Computed values

RPBE run on Li2GeO3 (C2/c), compare: mixture finished: V_RPBE = 9.05 Å³ per atom, ΔEf (RPBE) = -1.785 eV/atom [experimental value: Li2GeO3 (Cmc21): volume = 10.66 Å³/atom (diffraction)]
RPBE run on Zr2Hf4K2C3O6 (C2/m), compare: mixture finished: V_RPBE = 15.15 Å³ per atom, ΔEf (RPBE) = -2.007 eV/atom
RPBE run on CaY2Al6 (I41/amd), compare: mixture finished: V_RPBE = 21.16 Å³ per atom, ΔEf (RPBE) = -0.443 eV/atom
RPBE run on Y5Ni10Al2 intermetallic (Imm2), compare: mixture finished: V_RPBE = 17.05 Å³ per atom, ΔEf (RPBE) = -0.453 eV/atom
RPBE run on Ca3MnN3 (calcium manganese nitride) (P63/m), compare: structure finished: V_RPBE = 16.67 Å³ per atom, ΔEf (RPBE) = -0.718 eV/atom, maximum local magnetic moment (RPBE) = 1.44 μ_B
RPBE run on KMnO4 (potassium manganese oxide) (Pnma), compare: mixture finished: V_RPBE = 19.86 Å³ per atom, ΔEf (RPBE) = -1.498 eV/atom [experimental value: volume = 16.20 Å³/atom (diffraction), formation enthalpy = -837.2 kJ/mol (298.15 K)]
RPBE run on Co11Ga intermetallic (P-3m1), compare: mixture finished: V_RPBE = 11.41 Å³ per atom, ΔEf (RPBE) = -0.014 eV/atom, maximum local magnetic moment (RPBE) = 1.73 μ_B
RPBE run on LuScO2 (lutetium scandium oxide) (R-3m), compare: mixture finished: V_RPBE = 16.63 Å³ per atom, ΔEf (RPBE) = -2.731 eV/atom
RPBE run on half-Heusler FeTiSb, compare: mixture finished: V_RPBE = 18.19 Å³ per atom, ΔEf (RPBE) = -0.334 eV/atom, maximum local magnetic moment (RPBE) = 1.43 μ_B
RPBE run on V5S8 (vanadium sulfide) (C2/m), compare: elements finished: V_RPBE = 17.74 Å³ per atom, ΔEf (RPBE) = -0.870 eV/atom, maximum local magnetic moment (RPBE) = 1.69 μ_B
RPBE run on Zn8Au24Th4Ba11Cs (P6/mmm), compare: mixture finished: V_RPBE = 28.92 Å³ per atom, ΔEf (RPBE) = -0.645 eV/atom
RPBE run on Sn16OTe15 (Im-3m), compare: mixture finished: V_RPBE = 32.95 Å³ per atom, ΔEf (RPBE) = -0.244 eV/atom